{"formula": "hexagonal CuPt3Y2", "sg": "P6_3/mmc", "case": "La_Y center, 1 out of 12", "xc": "HSEsol", "electronic DOS in a window of about ±0.4 eV centered on the Fermi energy [states/eV per atom]": 0.313}
{"formula": "stibnite S3Sb2", "case": "Be_Sb center (5-fold site), 1 out of 16", "xc": "HSE06", "remark": "doubtful: it includes the strain energy of another functional's geometry", "energy of substitution [eV]": 0.20}
{"formula": "cubic Pd", "sg": "Fm-3m", "case": "W_Pd center, 1 out of 27", "xc": "PBEsol", "electronic DOS in a window of about ±0.4 eV centered on the Fermi energy [states/eV per atom]": 1.380}
{"formula": "tetragonal HfO8Ti2Zr", "sg": "I-4", "xc": "PBEsol", "length of lattice vector a [angstrom]": 4.937, "c lattice constant [angstrom]": 10.37, "theoretical density [g/cm³]": 6.485, "average nearest-neighbour interatomic distance [angstrom]": 1.894, "average nearest-neighbor distance around Ti (CN = 4) [angstrom]": 1.847}
{"formula": "antifluorite GeMg2", "xc": "r2SCAN0", "computed energy band gap [eV]": 1.26, "lab value": "band gap 0.57 eV (optical indirect gap)"}
{"formula": "rhombohedral ordered Hg0.25Zn0.75Te", "sg": "R3m", "case": "Bi_Te center (site 4 of 4), 1 out of 16", "xc": "r2SCAN", "remark": "doubtful: the moment doesn't fit the electron count, so bands are partly filled on this k-mesh", "computed largest spacing between adjacent energy levels near the Fermi level [eV]": 0.571, "computed ε(lowest unoccupied) − ε(highest occupied) [eV]": 0.000}
{"formula": "rhombohedral BeK4P2", "sg": "R-3m", "case": "Ge_P center, 1 out of 14", "xc": "r2SCAN", "total magnetization of the cell [Bohr magnetons]": 1, "largest atomic spin magnetic moment [Bohr magnetons]": 0.165}
{"formula": "tetragonal Ir4Ni", "sg": "I4/m", "xc": "vdW-DF-cx", "electronic DOS in a window of about ±0.4 eV centered on the Fermi energy [states/eV per atom]": 1.189}
{"formula": "monoclinic F6FeY", "sg": "C2/m", "case": "(100) surface plane, 10.5 Å thick film", "xc": "SevenNet-0 (machine-learned potential)", "γ_surf [J m-2]": 0.85}
{"formula": "monoclinic ordered In0.125Al0.875N", "sg": "Cm", "case": "V_Al^0 center (site 3 of 5), 32-atom supercell, referenced to the pure elements", "xc": "HSE06", "defect formation energy [eV]": 9.27}
{"formula": "rhombohedral Mg5N8Ta3", "sg": "R-3m", "case": "V_Mg^0 center (site 2 of 3), 32-atom supercell, referenced to the pure elements", "xc": "AM05", "remark": "doubtful: it includes the strain energy of another functional's geometry", "defect formation energy [eV]": 3.31}
{"formula": "stannite Cu2FeS4Sn", "xc": "r2SCAN", "remark": "not the ground state", "largest atomic spin magnetic moment [Bohr magnetons]": 3.316}